First-principles data

With r2SCAN, we obtain for NbWSTe3 (P3m1, #156) a DOS near EF (about ±0.4 eV) of 0.478 states/eV per atom. With PBEsol, we obtain for the (100) face of platinum palladium silicide (PtPdSi2) (Pmn2_1, #31) (t_film = 3.6 Å) a mean distance to the closest neighbouring atom of 2.407 angstrom, an extent of the slab's atomic coordinates along the surface normal of 2.569 angstrom and a shortest interatomic contact of 2.407 angstrom. With r2SCAN, we obtain for HfTiNi2Sn2 intermetallic (Pmn2_1, #31) a B0 of 137 GPa. With PBE, we obtain for neutral antisite silicon on the germanium sublattice (Si_{Ge}) (2-fold site) in TaSi3C2Ge2 (Pm, #6) (32 atoms per supercell, pure elements as reference) an E_form of 0.16 eV. Calculations on the (100) face of tantalum tungsten silicide (TaW2Si6) (C2/m, #12) (t_film = 7.9 Å) with PET-OMat-S (machine-learned potential) yield a γ_surf of 2.14 J/m^2. With HSE06, we obtain for Pb8SeS3Te4 (I4/mmm, #139) a theoretical band-gap energy of 0.51 eV. With r2SCAN, we obtain for Zr3Ag (P4/mmm) (under -1% of biaxial strain in the (001) plane) a DOS near EF (about ±0.4 eV) of 1.209 states/eV per atom. With PBEsol, we obtain for rutile titanium(IV) oxide(001) surface (t_film = 7.4 Å) a γ_surf of 1.79 J/m^2. Measurements on TiO2 (rutile, P42/mnm) find a mean surface energy of 2.2 J/m² (anhydrous surface). With LDA, we obtain for Ga3As2Sb(010) surface (Imm2, #44) (t_film = 18.8 Å) an ionization potential of 4.73 eV. Calculations on Ni2GeSi(010) surface (Pmn2_1, #31) (t_film = 5.2 Å) with LDA yield a DOS near EF (about ±0.2 eV) of 0.627 states/eV per atom. Calculations on Ba2Ca2Li3MgZn4 (Pm) with PBE yield a volume per atom of 25.7 Å^3/atom. Calculations on the (010) face of titanium chromium nitride (Ti2CrN3) (Immm, #71) (t_film = 8.3 Å) with optB86b-vdW yield a workfunction of 3.60 eV. With PBEsol, we obtain for Au substituting for Mg (site 3 of 3) in Mg5ZnO6 (Cmmm) (1 in 20) a theoretical largest energy gap near the Fermi level of 1.144 eV and a theoretical highest occupied to lowest unoccupied eigenvalue gap of 0.561 eV. With r2SCAN+D3(BJ), we obtain for fluorine on the oxygen site (F_{O}) in rutile-type zirconium(IV) oxide (P4_2/mnm, #136) (1/16 substitution) a theoretical largest energy gap near the Fermi level of 4.275 eV and a theoretical highest occupied to lowest unoccupied eigenvalue gap of 0.000 eV. Experiment gives undoped ZrO2 (P21/c) a band gap of 5.5 eV. Calculations on a two-dimensional crystal of tungsten molybdenum telluride (WMoTe4) (C2/m, #12) (number of layers: 3) with PBE yield a CBM depth below vacuum of 3.83 eV. With r2SCAN+D3(BJ), we obtain for Bi4Sb4S6Te5Se (Pm, #6) a ΔHf of -0.32 eV/atom.